| Crystal | Space group | Case | experiment | Method | Remark | Result |
|---|---|---|---|---|---|---|
| TaCoNaO₄ | P2₁/c | - | - | r2SCAN+U | - | density ρ 6.88 g cm⁻³; E_hull (compound itself excluded from the hull) 59 meV/atom |
| InAg₂SbO₆ | P1̄ | - | - | r2SCAN+rVV10 | - | enthalpy of formation -1.10 eV per atom |
| RbRuO2 | Cmcm | - | - | DFT (r2SCAN) | - | net spin moment 0.00 μ_B/atom |
| HfFeP | P-62m | (11-21) surface | - | DFT (r2SCAN) | - | E_surf 1.81 J/m^2 |
| NaTmZnWO6 | P21 | - | - | r2SCANh | - | atomic volume 11.2 Å³ per atom |
| ordered Ba₀.₅Sr₀.₅TcO₃ | P6₃/mmc | - | - | hybrid DFT (HSE06) | - | maximum on-site magnetic moment 1.50 μB; saturation magnetization 0.00 T |
| SrSn2Se5 | C2/m | - | - | DFT (r2SCAN) | - | net spin moment 0.00 μ_B/atom |
| PbCa₂Te₃ | I4/mmm | - | - | a photovoltaic cell's simulation (drift-diffusion, with HSE06's gap and AMSET on r2SCAN's bands) | - | power conversion efficiency under 638 nm laser illumination 24.6 %; FF under 638 nm laser irradiation 77 %; zero-bias spectral responsivity (SR) at a laser wavelength of 638 nm 515 mA/W; Voc (638 nm laser) 0.62 V |
| CoAgCsF₆ | P1̄ | - | - | r2SCAN+U | not an altermagnet | maximum spin polarization of the current over all directions 0.00 %; largest altermagnetic band splitting 0.00 eV; average AM spin splitting 0.000 eV |
| CaTl₂O₄ | Cmcm | - | volume 13.72 Å³/atom (diffraction) | DFT (r2SCAN) | - | atomic volume 13.9 Å³ per atom |
| Gd₄KH₃Br₈ | Pmm2 | - | - | DFT (r2SCAN) | - | atomic volume 28.6 Å³ per atom |
| SrHfB₂O₆ | R3 | - | - | PBE0 | - | calculated band gap 7.68 eV |
| InCu₆O₈ | Fm3̄m | - | - | r2SCAN+U | - | atomic volume 12.9 Å³ per atom |
| Ni₃Sr₆O₁₀ | Immm | - | - | DFT (r2SCAN) | - | enthalpy of formation -2.35 eV per atom |
| IrCu₂O₄ | P1̄ | - | - | DFT (r2SCAN) | - | maximum on-site magnetic moment 0.56 μB; saturation magnetization 0.01 T; unsigned degree of spin polarisation at E_F 1 %; ferromagnetic stabilization energy relative to the lowest competing magnetic order -66 meV per magnetic atom |
| InAg₃GeO₅ | P2₁/m | - | - | DFT (r2SCAN) | - | atomic volume 13.3 Å³ per atom |